First-principles data

| Formula | Space group | Case | Theory | Remark | Result | experiment |
|---|---|---|---|---|---|---|
| ordered Cd₀.₂₅Zn₀.₇₅Se₀.₇₅Te₀.₂₅ | P3m1, no. 156 | -0.75% axial strain in the [112̄0] direction | hybrid DFT (HSE06) | - | calculated smallest direct gap 0.675 eV; total energy per atom referenced to zero strain 0.282 meV/atom; uniaxial stress (tension positive) -0.469 GPa | - |
| Ti₂ReB₂ | P4/mbm, no. 127 | - | r2SCAN+SOC | - | volume per atom 11 Å^3/atom | volume = 11.09 Å³/atom (diffraction) |
| GaGe2P | I-42d | - | r2SCAN+SOC | - | calculated smallest direct gap 0.851 eV | - |
| FeGa₂Al₆ | P6̄2m, no. 189 | - | DFT (PBEsol) | - | net magnetization 0.0 Bohr magnetons per atom | - |
| B19 MoIr | Pmma | -3% uniaxial strain along [001], other dimensions held | hybrid DFT (HSE06) | - | lowest zone-center optical phonon frequency (negative if imaginary) -48.61 1/cm | - |
| rhodium aluminide | P2₁3, no. 198 | - | DFT (r2SCAN) | - | volume per atom 14 Å^3/atom | - |
| Ni₃InSnSe₂ | R3̄m, no. 166 | - | PET-OMat-S (machine-learned potential) | - | volume per atom 17 Å^3/atom | - |
| HfWSi₂C₄ | P3m1, no. 156 | - | r2SCAN+SOC | - | E_f 0.0 eV/atom | - |
| Li2Be2PAs | P4mm | - | PET-OMat-S (machine-learned potential) | without LO-TO splitting | top zone-centre optical mode 582 1/cm | - |
| Mg3STe2 | Imm2 | - | DFT (r2SCAN) | - | E_f -1.2 eV/atom | - |
| AgCdGaSe3 | Cm | - | DFT (PBEsol) | - | GH 16.43 GPa; Hill Young's modulus EH 44.91 GPa; Poisson's ratio νH in the Hill approximation 0.367; vL (polycrystal) 3.702 km/s; polycrystalline transverse sound velocity 1.699 km/s; Debye temperature from elastic wave velocities 193.3 K | - |
| Sc₂AlN₃ | Immm, no. 71 | -1% axial strain in the [001] direction | hybrid DFT (HSE06) | - | a-axis lattice constant 3.068 Å; cell parameter along the b axis 4.449 Å; lattice parameter c 9.094 Å; mass density 4.252 g/cm3; average nearest-neighbour interatomic distance 2.120 Å; shortest N nearest-neighbour distance 2.085 Å | - |
| MgAl2SnO6 | R3 | +1% biaxial strain in the (0001) plane | HSE06+BSE | - | n_BSE(589 nm) 1.919 | - |
| LiZrRhSn | F4̄3m, no. 216 | - | DFT (LDA) | - | volume per atom 16 Å^3/atom | - |
| CsMgBeBr₅ | P1, no. 1 | - | DFT (PBEsol) | - | GH 4.18 GPa; Hill Young's modulus EH 10.68 GPa; Poisson's ratio νH in the Hill approximation 0.277; vL (polycrystal) 1.939 km/s; polycrystalline transverse sound velocity 1.078 km/s | - |
| Rb2NaAgTiSe4 | C222 | - | rMS-RPBEl | - | volume per atom 34 Å^3/atom | - |